Calculated properties

At the LDA level, a neutral S vacancy defect in ordered AlTe$_{0.25}$Se$_{0.5}$S$_{0.25}$ in P3m1 (32-atom cell) shows a calculated widest gap near the Fermi level of 0.328 eV and a calculated gap between filled and empty levels of 0.328 eV. According to WC, a neutral interstitial O atom in B1 magnesium sulfide (32-atom cell) has a calculated widest gap near the Fermi level of 2.656 eV and a calculated gap between filled and empty levels of 2.656 eV. According to r2SCAN, O substituting for N (next to 1 Al, 4 Sc and 1 Y) in YSc2AlN4 in Cm (1 in 16) has a calculated widest gap near the Fermi level of 0.940 eV and a calculated gap between filled and empty levels of 0.000 eV. At the PBEsol0 level, a neutral P antisite on the Ga site in ordered Ga$_{0.5}$Al$_{0.5}$P$_{0.5}$Sb$_{0.5}$ in P3m1 (36-atom cell) shows a calculated widest gap near the Fermi level of 1.178 eV and a calculated gap between filled and empty levels of 1.178 eV. At the AM05 level, a Zn-for-In substitution in InGa$_2$PAs$_2$ in P3m1 (1 in 4) shows a calculated widest gap near the Fermi level of 0.262 eV and a calculated gap between filled and empty levels of 0.000 eV. At the PBEsol level, a Bi-for-S substitution in Au$_3$TaS$_2$Te$_2$ in Cmm2 (under -0.8% of biaxial strain in the (010) plane (on the ordered crystal's own axes), 12.5% Bi) shows a calculated widest gap near the Fermi level of 0.977 eV and a calculated gap between filled and empty levels of 0.000 eV. Measurements on undoped MnSe (NaCl type, Fm-3m) find a band gap of 2.5 eV. At the PBEsol level, a Cl-for-Se substitution in manganese selenide in C2/m (under +2% of biaxial strain in the (11-20) plane, 1 in 18) shows a calculated widest gap near the Fermi level of 0.384 eV and a calculated gap between filled and empty levels of 0.000 eV. At the LDA level, MoSeTe in P$\bar{3}$m1 (under +1.2% of biaxial strain in the (0001) plane (on the ordered crystal's own axes)) shows a calculated widest gap near the Fermi level of 0.379 eV and a calculated gap between filled and empty levels of 0.379 eV. Measurements on KTa0.5Nb0.5O3 (alloy) find a band gap of 3.6 eV. According to HSEsol, ordered KTa$_{0.5}$Nb$_{0.5}$O$_3$ in Pm has a calculated widest gap near the Fermi level of 3.134 eV and a calculated gap between filled and empty levels of 3.134 eV. At the HSE06 level, ordered Ge$_{0.25}$Si$_{0.75}$O$_2$ in C2/m shows a calculated widest gap near the Fermi level of 5.959 eV and a calculated gap between filled and empty levels of 5.959 eV. At the PBEsol level, a Pb-for-In substitution in ordered In$_{0.5}$Al$_{0.5}$P$_{0.5}$As$_{0.5}$ in Pmm2 (12.5% Pb) shows a calculated widest gap near the Fermi level of 0.472 eV and a calculated gap between filled and empty levels of 0.000 eV. In experiments on undoped BaZr0.5Sn0.5O3 (alloy, Pm-3m), the band gap is 4.2 eV (UV-vis diffuse reflectance at room temperature). According to PBEsol, a La-for-Zr substitution in Ba$_2$ZrSnO$_6$ in P4/mmm (1 in 4) has a calculated widest gap near the Fermi level of 3.336 eV and a calculated gap between filled and empty levels of 0.000 eV. According to LDA, a neutral S vacancy defect (site 2 of 3) in ZrSnS$_3$Se in P3m1 (24-atom cell) (remark: doubtful: the moment doesn't fit the electron count, so bands are partly filled on this k-mesh) has a calculated widest gap near the Fermi level of 0.476 eV and a calculated gap between filled and empty levels of 0.000 eV. According to HSEsol, a neutral Te vacancy in Cs2MnTe2 in C2/c (30-atom cell) has a calculated widest gap near the Fermi level of 1.745 eV, a calculated gap between filled and empty levels of 1.745 eV, a net spin moment of the cell of 0.000 μB and a largest spin moment on one atom of 4.529 μB. At the HSE06 level, a Zn-for-Al substitution (site 1 of 4) in ordered AlSe$_{0.75}$S$_{0.25}$ in P3m1 (1 in 16) shows a calculated widest gap near the Fermi level of 1.380 eV, a calculated gap between filled and empty levels of 0.000 eV, a net spin moment of the cell of 0.969 μB and a largest spin moment on one atom of 0.081 μB. At the HSE06 level, InGaAlAs3 in P3m1 shows a calculated widest gap near the Fermi level of 1.028 eV and a calculated gap between filled and empty levels of 1.028 eV. According to HSE06@PBE, a S-for-Se substitution in ordered CdSe$_{0.5}$Te$_{0.5}$ in P3m1 (1 in 9) has a calculated widest gap near the Fermi level of 0.998 eV and a calculated gap between filled and empty levels of 0.998 eV. According to HSEsol, the neutral Zr self-interstitial in ordered Hf$_{0.25}$Zr$_{0.75}$O$_2$ in I$\bar{4}$2m (24-atom cell) has a calculated widest gap near the Fermi level of 2.419 eV and a calculated gap between filled and empty levels of 1.123 eV. According to rSCAN, a neutral N vacancy (next to 1 Al and 3 Y) in Y2AlN3 in R3 (24-atom cell) has a calculated widest gap near the Fermi level of 0.867 eV and a calculated gap between filled and empty levels of 0.157 eV. According to HSE06, a neutral Zn vacancy defect (site 1 of 2) in MnZnO$_2$ in P1 (32-atom cell) has a calculated widest gap near the Fermi level of 1.243 eV, a calculated gap between filled and empty levels of 1.243 eV, a net spin moment of the cell of 2 μB and a largest spin moment on one atom of 4.024 μB. According to PBEsol, an Ag-for-Zn substitution in ordered Mg$_{0.5}$Zn$_{0.5}$Se in R3m (1 in 7) has a calculated widest gap near the Fermi level of 1.329 eV and a calculated gap between filled and empty levels of 0.000 eV. According to LAK, a Ge-for-In substitution (next to 4 P) in ordered In$_{0.5}$Ga$_{0.5}$P$_{0.75}$As$_{0.25}$ in R3m (1 in 8) has a calculated widest gap near the Fermi level of 0.621 eV and a calculated gap between filled and empty levels of 0.000 eV. In experiments on In0.25Ga0.75N (alloy, P63mc), the band gap is 2.55 eV (film, 105 nm, 295 K, optical transmission). According to LDA, a neutral N vacancy defect (site 3 of 4) in ordered In$_{0.25}$Ga$_{0.75}$N in P3m1 (32-atom cell) has a calculated widest gap near the Fermi level of 0.729 eV and a calculated gap between filled and empty levels of 0.000 eV. According to HSE06@PBE, ordered Cd$_{0.6}$Zn$_{0.4}$S$_{0.6}$Se$_{0.4}$ in Cm has a calculated widest gap near the Fermi level of 1.595 eV and a calculated gap between filled and empty levels of 1.595 eV.